Calculations on NaTi2CAs (P4mm, #99) (-3.6% uniaxial strain along [100]) with PBEsol yield a unit-cell edge length c of 5.908 Å, a calculated density of 3.619 g/cc, a mean nearest-neighbour (NN) spacing of 2.239 Å, a shortest C–neighbor distance in the first coordination shell of 2.035 Å, a maximum distance from C to its first-shell neighbors of 2.103 Å and a mean transverse strain ε_trans of 1.423 %. With PBEsol, we obtain for Al3InP4 (P-43m, #215) (-1% uniaxial strain along [001]) (remark: without LO-TO splitting) a highest Γ-point phonon frequency of 426 1/cm. Experimentally, CaTl (Pm-3m) has a volume of 28.47 Å³/atom (diffraction). Calculations on CsCl-type CaTl with PET-MAD-S 1.6 (machine-learned potential) yield a mean atomic volume of 28.6 Å³ per atom. Calculations on CsLaS2 (R-3m, #166) (+1% biaxial strain in the (0001) plane) with PET-OMAD-S (machine-learned potential) yield a strain energy per atom of 1.289 meV per atom and an average in-plane stress (σ_xx + σ_yy)/2 (tensile > 0) of 0.669 GPa. Calculations on γ′-WCo3 with optB88-vdW yield a stiffness matrix element C12 of 205.4 GPa, a stiffness matrix element C44 of 186.8 GPa, a largest atomic spin magnetic moment of 0.285 μ_B, a Poisson's ratio (Hill) of 0.271, a longitudinal acoustic velocity (polycrystalline average) of 6.081 km/s and a shear sound speed (polycrystalline) of 3.410 km/s. With PBEsol, we obtain for Cd2Zn2S3Se (P3m1, #156) (-1.5% biaxial strain in the (0001) plane) an a of 3.935 Å, a unit-cell edge length c of 13.33 Å, a calculated density of 4.931 g/cc, a mean nearest-neighbour (NN) spacing of 2.406 Å, a shortest Zn–neighbor distance in the first coordination shell of 2.301 Å and a maximum distance from Zn to its first-shell neighbors of 2.441 Å. With PBE, we obtain for TiVP2 (Imm2) a mean atomic volume of 14.5 Å³ per atom. In the lab, NaF (Fm-3m) shows a band gap of 12.0 eV (298 K, approximate value). Calculations on NaF (F-43m, #216) with LDA yield a calculated electronic band gap of 5.49 eV.